Computed values

* TiWN2 in R-3m: GGA-PBE volume per atom 10 A^3/atom
* Cu2HgSnS4 in Pmn21: SevenNet-0 (machine-learned potential) volume per atom 22 A^3/atom
* Ba2ZrHfO6 in P4/mmm: r²SCAN volume per atom 15 A^3/atom
* La3Sc in Imm2, ε_[010] = +2.4%, uniaxial: MACE-MPA-0 (machine-learned potential) volume per atom 34 A^3/atom
* palladium (Pd) in Fm-3m: revTPSS volume per atom 15 A^3/atom [expt.: volume 14.71 Å³/atom (diffraction)]
* D023 zirconium trialuminide, biaxially strained by +1.5% in the (001) plane: r²SCAN volume per atom 18 A^3/atom [expt.: unstrained ZrAl3 (I4/mmm): volume 17.26 Å³/atom (diffraction)]
* Mn2Cu3 in I4/mmm: MACE-MPA-0 (machine-learned potential) volume per atom 13 A^3/atom
* ZrTaN2 in R-3m, at 6 GPa: BLYP volume per atom 12 A^3/atom
* beta′-CuZn: PET-OMat-S (machine-learned potential) volume per atom 13 A^3/atom [expt.: volume 12.77 Å³/atom (diffraction)]
* KTaO3 in Pm-3m: r²SCAN volume per atom 13 A^3/atom [expt.: volume 12.69 Å³/atom (298 K, diffraction)]
* Ag2PdSn in Pm, ε_[001] = -1%, uniaxial: MACE-MPA-0 (machine-learned potential) volume per atom 18 A^3/atom
* bcc elemental iron, ε_[001] = -1.2%, uniaxial: GGA-PBEsol volume per atom 11 A^3/atom [expt.: unstrained Fe (Im-3m): volume 11.78 Å³/atom (298 K, diffraction)]
* MgZnSi2O6 in R3, biaxially strained by +1% in the (10-10) plane: rigid-ion Morse (force field) volume per atom 9 A^3/atom
* B8 iron monoxide: GGA-PBE volume per atom 10 A^3/atom [expt.: FeO (R-3m): volume 10.07 Å³/atom (8 K, diffraction)]
* WSiC2 in Cm: GGA-PBEsol volume per atom 12 A^3/atom
* In3GaPAs3 in R3m, ε_[11-20] = -3%, uniaxial: GGA-PBEsol volume per atom 26 A^3/atom
* PtGa4 in Ccce: PET-MAD-S 1.6 (machine-learned potential) (remark: doubtful: it relaxed to a cell whose proportions differ from the given one's by over 8%) volume per atom 19 A^3/atom
* ordered Sn1.5Ge0.5C in I-4m2: PET-MAD-S 1.6 (machine-learned potential) volume per atom 20 A^3/atom
* CaIn2C2 in P2/m: MACE-MPA-0 (machine-learned potential) volume per atom 19 A^3/atom
* lithium gallium disulfide (LiGaS2) in Cm: PET-OMat-S+D3(BJ) (machine-learned potential) volume per atom 19 A^3/atom [expt.: LiGaS2 (Pna21): volume 19.90 Å³/atom (diffraction)]
* WCO in C2/m: GGA-PBE volume per atom 10 A^3/atom
* cuprostibite (dicopper antimonide), biaxially strained by -1.5% in the (001) plane: PET-OMAD-S (machine-learned potential) volume per atom 16 A^3/atom [expt.: unstrained Cu2Sb (P4/nmm): volume 16.28 Å³/atom (diffraction)]
* KH2PO3Te in Cm, +1.2% uniaxial strain along [010]: SCAN volume per atom 16 A^3/atom
* CoMn in Pmmn: PET-OMat-S (machine-learned potential) volume per atom 10 A^3/atom